Simulation summary

We ran r²SCAN on Ni$_{3}$Ta$_{2}$ in Immm and found that its maximum local moment m$_{max}$ is 0.40 μ_B, its μ$_{0M}$ is 0.14 T, its spin polarization ratio at the Fermi energy (absolute value) is 14 % and its lowest energy among non-FM spin configurations, referenced to FM is 1 meV per magnetic atom.

When Na2MnCl4 in P42/mmc is calculated with r2SCAN+U, the maximum local moment m$_{max}$ is 4.50 μ_B, the μ$_{0M}$ is 0.00 T and the lowest energy among non-FM spin configurations, referenced to FM is -5 meV per magnetic atom.

We ran r2SCAN+U on MoFe$_{5}$Li$_{4}$O$_{10}$ in C2 and found that its maximum local moment m$_{max}$ is 3.99 μ_B, its μ$_{0M}$ is 0.73 T and its lowest energy among non-FM spin configurations, referenced to FM is -67 meV per magnetic atom.

When Cr$_{5}$RbTe$_{4}$Se$_{4}$ in C2/m is calculated with r²SCAN, the maximum local moment m$_{max}$ is 3.01 μ_B, the μ$_{0M}$ is 0.49 T and the lowest energy among non-FM spin configurations, referenced to FM is 4 meV per magnetic atom.

We ran r²SCAN on Al$_{2}$RuFe in I4/mmm and found that its maximum local moment m$_{max}$ is 2.42 μ_B, its μ$_{0M}$ is 0.00 T, its spin polarization ratio at the Fermi energy (absolute value) is 0.0 % and its lowest energy among non-FM spin configurations, referenced to FM is -44 meV per magnetic atom.

When IrUPN in R$\bar{3}$m is calculated with r²SCAN (remark: the magnetic order is undecided), the maximum local moment m$_{max}$ is 1.08 μ_B, the μ$_{0M}$ is 0.23 T and the lowest energy among non-FM spin configurations, referenced to FM is 3 meV per magnetic atom.

We ran r²SCAN on VNiLa$_{2}$O$_{6}$ in P2$_{1}$/c (remark: the magnetic order is undecided) and found that its maximum local moment m$_{max}$ is 1.61 μ_B, its μ$_{0M}$ is 0.29 T and its lowest energy among non-FM spin configurations, referenced to FM is 0.0 meV per magnetic atom.

When FeRu3 in P63/mmc is calculated with r²SCAN, the maximum local moment m$_{max}$ is 2.59 μ_B, the μ$_{0M}$ is 0.22 T, the spin polarization ratio at the Fermi energy (absolute value) is 16 % and the lowest energy among non-FM spin configurations, referenced to FM is 6 meV per magnetic atom.

We ran r²SCAN on SrNi3O6 in Cmcm and found that its maximum local moment m$_{max}$ is 1.60 μ_B, its μ$_{0M}$ is 0.00 T and its lowest energy among non-FM spin configurations, referenced to FM is -7 meV per magnetic atom.

When TiMnCsOF$_{5}$ in Imma is calculated with r2SCAN+U, the maximum local moment m$_{max}$ is 4.22 μ_B, the μ$_{0M}$ is 0.00 T and the lowest energy among non-FM spin configurations, referenced to FM is -7 meV per magnetic atom.

When MnSr$_{2}$SbO$_{6}$ in C2/m is calculated with r²SCAN, the maximum local moment m$_{max}$ is 3.26 μ_B, the μ$_{0M}$ is 0.37 T and the lowest energy among non-FM spin configurations, referenced to FM is 4 meV per magnetic atom.

When Ir$_{3}$ScNp$_{2}$ in P6$_{3}$/mmc is calculated with r²SCAN, the maximum local moment m$_{max}$ is 3.52 μ_B, the μ$_{0M}$ is 0.00 T, the spin polarization ratio at the Fermi energy (absolute value) is 0.0 % and the lowest energy among non-FM spin configurations, referenced to FM is -107 meV per magnetic atom.

We ran r2SCAN+U on FeVMoO7 in P63 and found that its maximum local moment m$_{max}$ is 3.99 μ_B, its μ$_{0M}$ is 0.00 T and its lowest energy among non-FM spin configurations, referenced to FM is -5 meV per magnetic atom. Experiment gives FeVMoO7 (P-1) an ordered moment of 4 μB (for Fe, at 4 K, by neutron diffraction).

We ran r²SCAN on Ir$_{2}$CeB$_{2}$ in Fddd (remark: the magnetic order is undecided) and found that its maximum local moment m$_{max}$ is 0.96 μ_B, its μ$_{0M}$ is 0.17 T, its spin polarization ratio at the Fermi energy (absolute value) is 29 % and its lowest energy among non-FM spin configurations, referenced to FM is 0.0 meV per magnetic atom.

We ran r2SCAN+rVV10 on Sc$_{2}$CuO$_{4}$ in I4/mmm and found that its maximum local moment m$_{max}$ is 0.48 μ_B, its μ$_{0M}$ is 0.00 T and its lowest energy among non-FM spin configurations, referenced to FM is -86 meV per magnetic atom.

When Fe$_{2}$LaBaO$_{6}$ in R$\bar{3}$ is calculated with r²SCAN, the maximum local moment m$_{max}$ is 3.74 μ_B, the μ$_{0M}$ is 0.39 T, the spin polarization ratio at the Fermi energy (absolute value) is 100 % and the lowest energy among non-FM spin configurations, referenced to FM is -92 meV per magnetic atom.

We ran PBE on CsPb in Pm-3m and found that its maximum local moment m$_{max}$ is 0.88 μ_B and its μ$_{0M}$ is 0.00 T.

When Ti$_{3}$Na$_{5}$O$_{8}$ in F222 is calculated with r²SCAN (remark: the magnetic order is undecided), the maximum local moment m$_{max}$ is 0.33 μ_B, the μ$_{0M}$ is 0.07 T and the lowest energy among non-FM spin configurations, referenced to FM is 0.0 meV per magnetic atom.

When Cr$_{8}$CdGe$_{3}$S$_{16}$ in P$\bar{4}$m2 is calculated with r²SCAN, the maximum local moment m$_{max}$ is 2.87 μ_B, the μ$_{0M}$ is 0.51 T, the spin polarization ratio at the Fermi energy (absolute value) is 100 % and the lowest energy among non-FM spin configurations, referenced to FM is 5 meV per magnetic atom.

When MnCoIrSi in P4/nmm is calculated with r²SCAN, the maximum local moment m$_{max}$ is 3.41 μ_B, the μ$_{0M}$ is 1.19 T, the spin polarization ratio at the Fermi energy (absolute value) is 100 % and the lowest energy among non-FM spin configurations, referenced to FM is 82 meV per magnetic atom.

We ran r²SCAN on Ag$_{2}$Na$_{5}$F$_{8}$ in Immm (remark: the magnetic order is undecided) and found that its maximum local moment m$_{max}$ is 0.41 μ_B, its μ$_{0M}$ is 0.06 T and its spin polarization ratio at the Fermi energy (absolute value) is 65 %.

When Sr₂Cu(OH)₆ in P2₁/c is calculated with r2SCAN+rVV10 (remark: the magnetic order is undecided), the maximum local moment m$_{max}$ is 0.69 μ_B, the μ$_{0M}$ is 0.08 T and the lowest energy among non-FM spin configurations, referenced to FM is 0.0 meV per magnetic atom.

When vanadium monoxide (VO) in P6$_{3}$/mmc is calculated with HSE06, the maximum local moment m$_{max}$ is 2.10 μ_B and the μ$_{0M}$ is 0.00 T.

We ran r²SCAN on AlZr$_{2}$ in I4/mmm (remark: the magnetic order is undecided) and found that its maximum local moment m$_{max}$ is 0.22 μ_B, its μ$_{0M}$ is 0.08 T, its spin polarization ratio at the Fermi energy (absolute value) is 34 % and its lowest energy among non-FM spin configurations, referenced to FM is 3 meV per magnetic atom.